We ran SCAN+rVV10 on the cobalt bismuth oxide CoBiO₃ in Pm-3m, No. 221 and found that its volume is 11 Å³ per atom. When IrSn₂ intermetallic in Fm-3m, No. 225 is calculated with PET-MAD-S 1.6 (machine-learned potential), the volume is 22 Å³ per atom. In experiments on IrSn2 (Fm-3m), the volume is 21.22 Å³/atom (diffraction). When the lead molybdenum fluoride PbMoF₆ in I4/m, No. 87 is calculated with DFT-PBEsol, the volume is 20 Å³ per atom. When the calcium iridium gallium oxide Ca₂IrGaO₆ in C2/m, No. 12 ((010) biaxial strain, ε = +1.5%) is calculated with MACE-MPA-0 (machine-learned potential), the volume is 12 Å³ per atom. When AgAu₄PdSn₂ intermetallic in Pm, No. 6 (ordered, space group Pm, 56% unlike pairs) is calculated with SevenNet-l3i5 (machine-learned potential), the volume is 19 Å³ per atom. When ordered CsCaAs₀.₂₅P₀.₂₅Sb₀.₅ in Aem2, No. 39 (at 4.5 GPa) is calculated with PET-OMAD-S (machine-learned potential), the volume is 33 Å³ per atom. We ran DFT-PBEsol on the silver tin bismuth telluride AgSnBi₂Te₄ in P2/m, No. 10 and found that its volume is 30 Å³ per atom. When Ba2Fe13O22 in Cmce is calculated with DFT-r2SCAN, the volume is 11 Å³ per atom. We ran DFT-PBEsol on MoSi2 in Pnma and found that its volume is 14 Å³ per atom. When MoSi2 (I4/mmm) is measured, the volume is 13.42 Å³/atom (diffraction). When Al₆O₁₂Te in R-3, No. 148 is calculated with MACE-MPA-0 (machine-learned potential), the volume is 9 Å³ per atom. When AlV₄Mo₅ intermetallic in P4/mmm, No. 123 is calculated with PET-OMAD-S (machine-learned potential), the volume is 14 Å³ per atom. When ZrAl₂ (zirconium dialuminide) in P6₂22, No. 180 is calculated with DFT-PBEsol, the volume is 19 Å³ per atom. We ran DFT-r2SCAN on the indium chromium oxide InCrO₂ in C2/m, No. 12 and found that its volume is 13 Å³ per atom. We ran DFT-PBEsol on RbAsH4 in C2 and found that its volume is 17 Å³ per atom. We ran DFT-PBEsol on the zirconium nickel silicide ZrNiSi₃ in Cmmm, No. 65 (at 12 GPa) and found that its volume is 14 Å³ per atom. We ran r2SCAN+rVV10 on Ga3N2Sb in R32 and found that its volume is 23 Å³ per atom.